Computed values

At the r²SCAN level, Ca4Ru2P (C2) shows a maximum local moment m<sub>max</sub> of 1.39 μ_B and a magnitude of the spin polarization at the Fermi level of 90 %. According to r²SCAN, dicalcium ferrite (Ca<sub>2</sub>Fe<sub>2</sub>O<sub>5</sub>) (No. 26) has a maximum local moment m<sub>max</sub> of 3.69 μ_B, a saturation magnetisation μ_0M_s of 0.00 T and an E(lowest non-FM order) − E(FM) of -304 meV per magnetic atom. As measured, Ca2Fe2O5 (Pnma) has an ordered moment of 4.5 μB (for Fe, 4.2 K). According to r2SCAN+rVV10, NiFeSe2 (Pmma) has a maximum local moment m<sub>max</sub> of 3.25 μ_B, a saturation magnetisation μ_0M_s of 0.00 T and an E(lowest non-FM order) − E(FM) of -25.9 meV per magnetic atom. At the r2SCAN+U level, K<sub>2</sub>MnBr<sub>5</sub> (No. 123) shows a maximum local moment m<sub>max</sub> of 4.11 μ_B, a saturation magnetisation μ_0M_s of 0.17 T, a magnitude of the spin polarization at the Fermi level of 100 % and an E(lowest non-FM order) − E(FM) of 9 meV per magnetic atom. According to r²SCAN, LiEu<sub>3</sub>N<sub>2</sub> (No. 187) has a maximum local moment m<sub>max</sub> of 6.53 μ_B, a saturation magnetisation μ_0M_s of 1.80 T, a magnitude of the spin polarization at the Fermi level of 89 % and an E(lowest non-FM order) − E(FM) of 12 meV per magnetic atom. At the PBE level, double perovskite Gd<sub>2</sub>ZnTiO<sub>6</sub> shows a maximum local moment m<sub>max</sub> of 6.79 μ_B, a saturation magnetisation μ_0M_s of 0.00 T and an E(lowest non-FM order) − E(FM) of -3 meV per magnetic atom. According to r²SCAN, Co<sub>3</sub>Rh<sub>4</sub>Ga (No. 229) has a maximum local moment m<sub>max</sub> of 2.32 μ_B, a saturation magnetisation μ_0M_s of 1.08 T, a magnitude of the spin polarization at the Fermi level of 71 % and an E(lowest non-FM order) − E(FM) of 94 meV per magnetic atom. According to r2SCAN+U, AgMnF6 (P-1) has a maximum local moment m<sub>max</sub> of 2.46 μ_B, a saturation magnetisation μ_0M_s of 0.23 T and an E(lowest non-FM order) − E(FM) of -18 meV per magnetic atom. According to r²SCAN, Zr<sub>2</sub>Co<sub>2</sub>In (No. 127) has a maximum local moment m<sub>max</sub> of 1.40 μ_B, a saturation magnetisation μ_0M_s of 0.00 T, a magnitude of the spin polarization at the Fermi level of 0.0 % and an E(lowest non-FM order) − E(FM) of -32 meV per magnetic atom. According to r²SCAN, fcc nickel has a maximum local moment m<sub>max</sub> of 0.81 μ_B, a saturation magnetisation μ_0M_s of 0.82 T, a magnitude of the spin polarization at the Fermi level of 76 % and an E(lowest non-FM order) − E(FM) of 92.3 meV per magnetic atom. As measured, Ni (Fm-3m) has an ordered moment of 0.6 μB (for Ni, reduced to saturation at 0 K) and a saturation magnetisation of 0.61 T (fcc, 290 K). According to r²SCAN, U5Si3C (P63/mcm) has a maximum local moment m<sub>max</sub> of 2.14 μ_B, a saturation magnetisation μ_0M_s of 0.08 T and a magnitude of the spin polarization at the Fermi level of 15 %. According to PBE, Eu<sub>7</sub>O<sub>7</sub>Br<sub>4</sub> (No. 160) has a maximum local moment m<sub>max</sub> of 6.38 μ_B, a saturation magnetisation μ_0M_s of 0.97 T and a magnitude of the spin polarization at the Fermi level of 66 %.